Calculated properties

Within MS1, Na2MnI6 in Fm-3m is found to have a largest on-site spin moment of 3.318 μB.

Within DFT (PBEsol), rhombohedral MnS<sub>6</sub>Y<sub>2</sub>Zr in R3 (parallel spins) is found to have a largest on-site spin moment of 4.157 μB.

Within HSE12s, monoclinic CoMg<sub>5</sub>S<sub>6</sub> in C2/m is found to have a largest on-site spin moment of 2.702 μB.

Within mBJ, trigonal FeO<sub>6</sub>RuSr in P-31c (biaxially strained by -4.5% in the (0001) plane) is found to have a largest on-site spin moment of 2.165 μB.

trigonal F<sub>6</sub>IrNa<sub>2</sub> in P-31m was studied in mBEEF, where its largest on-site spin moment equals 0.768 μB.

Within TM, monoclinic MnO<sub>6</sub>Sr<sub>2</sub>W in P2<sub>1</sub>/c (remark: not the ground state) is found to have a largest on-site spin moment of 4.351 μB. In the lab, MnO6Sr2W (P21/c) shows an ordered moment of 4.54 μB (for Mn, 2.4 K, neutron powder diffraction).

Within SCAN0, orthorhombic CrCuS<sub>3</sub>Sr in Cmcm (uud spin arrangement) is found to have a largest on-site spin moment of 3.044 μB.

Within DFT (r2SCAN), monoclinic S<sub>8</sub>V<sub>5</sub> in C2/m is found to have a largest on-site spin moment of 1.954 μB. Experimentally, it has an ordered moment of 1.5 μB (for V, neutron diffraction).

Within DFT (r2SCAN), CaNi3Sn4O12 in Im-3 is found to have a largest on-site spin moment of 1.680 μB.

Within HISS, orthorhombic Co<sub>2</sub>MgO<sub>3</sub> in Cmmm is found to have a largest on-site spin moment of 0.914 μB.

Within DFT (PBEsol), rhombohedral CrF<sub>6</sub>Mo in R-3 is found to have a largest on-site spin moment of 3.024 μB.

orthorhombic CCr<sub>2</sub>N<sub>3</sub>Zr<sub>2</sub> in Imm2 (spin-polarized, FM) was studied in hybrid DFT (HSE06), where its largest on-site spin moment equals 1.690 μB.

Within SCAN+rVV10, ReF6 in R-3 is found to have a largest on-site spin moment of 0.781 μB.

Within rev-vdW-DF2, Nb2Re2Se5Te3 in P3m1 (on the lattice of Pt2Re2Se5Te3) (remark: doubtful) is found to have a largest on-site spin moment of 0.380 μB.

cubic Cu<sub>2</sub>GaMn in Fm-3m (parallel spins) was studied in MS-B86bl, where its largest on-site spin moment equals 3.882 μB.

Within vdW-DF2, CrPt5 in P4/mmm (+1% biaxial strain in the (001) plane, other dimensions held) (remark: doubtful) is found to have a largest on-site spin moment of 2.314 μB, a strain energy E<sub>s</sub> of 4.387 meV/atom and an average of the two in-plane principal stresses (tension taken as positive) of 0.240 GPa.

CrRuP in Pnma was studied in DFT (r2SCAN), where its largest on-site spin moment equals 3.268 μB.

rhombohedral B<sub>2</sub>CrGaO<sub>6</sub> in R-3 was studied in rSCAN, where its largest on-site spin moment equals 2.739 μB.

scheelite AsGdO<sub>4</sub> (fixed GdTaO<sub>4</sub> cell) was studied in hybrid DFT (HSE06), where its largest on-site spin moment equals 6.959 μB.

Within hybrid DFT (HSE06), Ba2LuRuO6 in P4/mmm is found to have a largest on-site spin moment of 2.113 μB. Experimentally, Ba2LuRuO6 (Fm-3m) has an ordered moment of 2.43 μB (for Ru, with the magnetic form factor of Zr⁺, at 5 K, by neutron diffraction, on a powder).

Within DFT (PBEsol), monoclinic CrF<sub>4</sub>Li<sub>2</sub> in C2/m is found to have a largest on-site spin moment of 3.564 μB.

Within AM05, orthorhombic Ca<sub>3</sub>MnN<sub>3</sub> in Cmcm (remark: not the ground state; doubtful: the smearing may have much effect on the result) is found to have a largest on-site spin moment of 1.431 μB.

Within DFT (PBEsol), monoclinic Cs<sub>4</sub>IrS<sub>4</sub> in C2/m (+3% [100] uniaxial strain, lateral dimensions fixed) (remark: not the ground state) is found to have a largest on-site spin moment of 1.244 μB, a strain energy E<sub>s</sub> of 3.032 meV/atom and a uniaxial stress σ (positive in tension) of 0.905 GPa.

natrochalcite-type Cu<sub>2</sub>H<sub>3</sub>O<sub>10</sub>RbS<sub>2</sub> was studied in DFT (r2SCAN) (remark: not the ground state), where its largest on-site spin moment equals 0.706 μB.

Within hybrid DFT (HSE06), rhombohedral FeLaO<sub>3</sub> in R-3c is found to have a largest on-site spin moment of 4.245 μB. Experimentally, FeLaO3 (orthorhombic perovskite, Pnma) has an ordered moment of 4.6 μB (for Fe).

C14H24N2NiO15P4 in C2/c was studied in N12-SX, where its largest on-site spin moment equals 1.701 μB.

rhombohedral Ca<sub>3</sub>MnNiO<sub>6</sub> in R-3c (biaxially strained by -3.6% in the (11-20) plane) was studied in DFT (PBEsol) (remark: not the ground state), where its largest on-site spin moment equals 2.530 μB, its strain energy E<sub>s</sub> equals 28.02 meV/atom and its average of the two in-plane principal stresses (tension taken as positive) equals -11.42 GPa. Experiment gives unstrained Ca3MnNiO6 (R-3c) an ordered moment of 2.2 μB (for Mn, neutron powder diffraction).

LiMn3Zn2O8 in C2/c was studied in DFT (r2SCAN), where its largest on-site spin moment equals 3.710 μB.

Within DFT (PBEsol), cubic AlCr in Fd-3m (biaxially strained by +3% in the (110) plane) is found to have a largest on-site spin moment of 1.530 μB, a MAE (positive for easy axis) of -0.004 meV/atom, a magnetocrystalline anisotropy energy density (positive for an easy axis) of -0.050 MJ/m³, an element-resolved orbital moment for the most magnetic element of -0.006 μB and a strain energy E<sub>s</sub> of 16.77 meV/atom.

Within DFT (r2SCAN), rhombohedral BaCoLa<sub>2</sub>O<sub>12</sub>SrTe<sub>2</sub> in R3 is found to have a largest on-site spin moment of 2.633 μB.

CdVF6 in Fm-3m (spins ferromagnetic) was studied in WC, where its largest on-site spin moment equals 0.947 μB.

Within TASK, monoclinic CuNb<sub>2</sub>O<sub>6</sub> in C2/m (remark: not the ground state) is found to have a largest on-site spin moment of 0.709 μB.